First-principles data

revPBE+D3 gives columbite CoNb₂O₆ (remark: D3 may have made this false) a lattice parameter along the a axis of 14.108 Å, a lattice constant b of 5.745 Å and a c-axis length of 5.036 Å. In experiments on it, a = 14.148, b = 5.712, c = 5.045 Å (diffraction, on the paper's own axes).
RPBE gives zircon-type LuVO₄ (remark: the highest polar mode's) a TO phonon wavenumber at the Brillouin zone centre of 773 cm-1.